DFT results

The (001) surface of θ-Al2O3 in C2/m (t_film = 10.9 Å) was studied in HSE06, where its ionization potential (IP) equals 7.77 eV.
Within PBE, a neutral Te vacancy (next to 1 Cd and 3 Zn) in CdMgTe3Zn in P3m1 (24-atom supercell, referenced to the pure elements) is found to have a defect formation enthalpy ΔHf of 2.53 eV.
Within PBE0@PBE, the (001) surface of ClK (t_film = 15.6 Å) is found to have an E_vac − E_CBM of 0.61 eV. In the lab, ClK (Fm-3m) shows an electron affinity of 0.6 eV (published photoelectric threshold minus luminescence-excitation gap).
The (100) surface of ordered TiSe0.5S0.5 in Imm2 (t_film = 6.6 Å) was studied in rVV10 (remark: doubtful: the gap is so narrow that the bands may be crossed or inverted), where its calculated energy band gap equals 0.04 eV.
ordered K0.25Na0.75H in Pm-3m was studied in PBE, where its mean atomic volume equals 16.5 Å³/atom.
The (10-10) surface of HfTa2C3 in P-3m1 (8.3 Å film) was studied in PBE, where its density of states within about 0.2 eV of the Fermi energy equals 0.352 states/eV per atom.
Within r²SCAN, a Bi-on-Sn substitution in vacancy-ordered double perovskite Cl6Rb2Sn (on 1 of 4 sublattice sites) is found to have an a-axis lattice constant of 10.23 Å, an avg. dopant–NN distance (6 neighbors) of 2.599 Å and a per-atom volume change ΔV/V0 of 1.471 %.
Within MACE-MPA-0 (machine-learned potential), ordered InAs0.5P0.5 in P-4m2 is found to have a B0 of 61 GPa.
A Mn-on-Ti substitution in ordered Hf0.5Ti0.5C in P4/mmm (25% Mn doping) was studied in PBEsol, where its electron spin polarization in an energy window around EF equals -1.60 %, its net spin magnetization integrated over the cell equals 2.563 Bohr magnetons and its highest spin moment of any atom equals 2.374 Bohr magnetons.
An In-on-Sn substitution in ordered Sn0.5Ge0.5 in F-43m (25% In doping) was studied in r²SCAN, where its a-axis lattice constant equals 6.127 Å, its avg. dopant–NN distance (4 neighbors) equals 2.638 Å and its per-atom volume change ΔV/V0 equals -0.023 %.
Within PET-OMAD-S+D3(BJ) (machine-learned potential), an As-on-Se substitution (site 2 of 3) in ordered MoSe1.5Te0.5 in P3m1 (doped at 1 in 27, biaxially strained by -1.5% in the (0001) plane) is found to have a substitution energy E_sub of 1.01 eV.
Within r²SCAN, the (010) surface of Si4TiV in Amm2 (t_film = 5.2 Å) is found to have an electron work function of 4.55 eV.